Task: estimate the r²SCAN result for Sn3CuZr5 (No. 193).
Answer: lattice constant a 8.650 Å and lattice constant c 5.874 Å
Measurements on it find a = 8.6, c = 5.868 Å (X-ray diffraction).

Task: estimate the RPBE result for CuAu-type IrNb (remark: the lattice has imaginary phonons at 295 K in one or more functionals).
Answer: lattice constant a 2.8877 Å and lattice constant c 3.9049 Å
Measurements on it find a = 2.848, c = 3.863 Å (diffraction).